Within evGW@r2SCAN, Al₂PbS₄ (I422, no. 97) is found to have a calculated bandgap of 3.25 eV.
Within MACE-MPA-0 (machine-learned potential), Na3PO4 (I-42m) is found to have a cell volume per atom of 14.0 Å^3/atom.
AuLiBa₂As₂ (P-6m2, no. 187) (-2% biaxial strain in the (10-10) plane) was studied in vdW-DF3-opt2, where its density of electronic states g(E) within roughly 0.2 eV on either side of the Fermi level equals 0.021 states/eV per atom.
CuAuSc₂Ge₂ (P3m1, no. 156) was studied in PET-OMAD-S (machine-learned potential), where its cell volume per atom equals 17.1 Å^3/atom.
Experiment gives SiO2 (C2221) a = 5.034, b = 8.755, c = 8.212 Å (diffraction, on the paper's own axes). Experiment gives unstrained SiO2 (α-tridymite, C2221) a density of 2.26 g/cm³ (natural mineral). orthorhombic tridymite (silica) (C222₁, no. 20) (-2% biaxial strain in the (100) plane) was studied in HSE, where its unit-cell edge length a equals 4.980 Å, its b equals 8.680 Å, its c equals 8.181 Å, its crystal density equals 2.257 g cm⁻³, its average nearest-neighbour interatomic distance equals 1.603 Å and its min. Si–1NN distance equals 1.597 Å.
Within r²SCAN, Sn₇C (Pm, no. 6) is found to have a unit-cell edge length a of 7.215 Å, a b of 4.329 Å, a c of 7.596 Å, a crystal density of 5.900 g cm⁻³, an average nearest-neighbour interatomic distance of 2.527 Å and a conventional unit cell angle β of 90.34 °.
Within MACE-MPA-0+D3(BJ) (machine-learned potential), HfSe₂Br₂ (C2/m, no. 12) is found to have a cell volume per atom of 26.7 Å^3/atom.
Within MACE-MPA-0 (machine-learned potential), Sn₆Si₃Ge (R3m, no. 160) (+1% uniaxial strain along [11-20], other dimensions held) is found to have a strain-induced change in total energy of 0.676 meV per atom and a uniaxial normal stress (compression negative) of 0.735 GPa.
Within HISS, HfLa₂SrO₆ (R3, no. 146) (remark: without LO-TO splitting) is found to have a highest-frequency Γ mode without LO–TO splitting of 657 cm⁻¹.
As measured, Bi2SeO5 (Aem2) has a volume of 15.91 Å³/atom (293 K, diffraction). α-Bi2SeO5 (Aem2) was studied in SevenNet-l3i5+D3(BJ) (machine-learned potential), where its cell volume per atom equals 16.0 Å^3/atom.
Within GGA-PBEsol, VZrHfN₃ (P-6m2, no. 187) is found to have a ρ(300 K) of 78.5 uOhm cm.
BaB₂GeO₆ (R-3, no. 148) was studied in r2SCAN+D3(BJ) (remark: doubtful), where its hole eff. mass (directional harmonic avg.) equals 2.226 m_0.
Within BLYP, Mg₂Ge₃S₃Se₂ (R-3m, no. 166) is found to have a formation energy per atom of -0.75 eV per atom.
Within r²SCAN, ZnMgY₂Cs₂Se₆ (Amm2, no. 38) is found to have a cell volume per atom of 31.2 Å^3/atom.
Within RPA@r2SCAN, B₆AsN₅ (P31m, no. 157) is found to have an excess enthalpy over a mechanical mixture of P63mc BN and P63mc BAs of 459.2 meV per atom.
Ta₃ZrSi₃GeTe₄ (Cm, no. 8) was studied in GGA-PBEsol (remark: doubtful: it includes the strain energy of another functional's geometry), where its excess enthalpy over a mechanical mixture of I4mm ZrTa₃Si₄Te₄ and I4mm ZrTa₃Ge₄Te₄ equals 3.393 meV per atom.
Within rSCAN, Ti2PtLiIn2 (P-6m2) is found to have a density of electronic states g(E) within roughly 0.2 eV on either side of the Fermi level of 0.810 states/eV per atom.
AlGa3NAs3 (Pm) was studied in r²SCAN, where its density of electronic states g(E) within roughly 0.2 eV on either side of the Fermi level equals 0.020 states/eV per atom.
Within r2SCANh, BiNa₂CsBr₆ (R3, no. 146) is found to have a calculated bandgap of 4.51 eV.
Within optB88-vdW, Y₂TeSe (P4mm, no. 99) (on the lattice of In2TeSe) is found to have a density of electronic states g(E) within roughly 0.2 eV on either side of the Fermi level of 0.608 states/eV per atom and an average Fermi velocity of 4.643 10⁵ m/s.
Within PET-OMat-S (machine-learned potential), Al₅AgPd₄ (P4/mmm, no. 123) is found to have a cell volume per atom of 15.0 Å^3/atom.
Within PET-OMat-S (machine-learned potential), Hf₂CSb (R-3m, no. 166) is found to have a bulk modulus B_0 of 133 GPa.
Hf₂YN₃ (P-3m1, no. 164) was studied in GGA-PBEsol (remark: doubtful: two programs disagree under PBEsol), where its formation energy per atom equals -1.91 eV per atom.
NiWO₄ (nickel tungstate) (P-1, no. 2) was studied in MACE-MPA-0 (machine-learned potential) (remark: not the ground state), where its lowest ω_opt(Γ) (< 0 if imaginary) equals 107.3 cm⁻¹.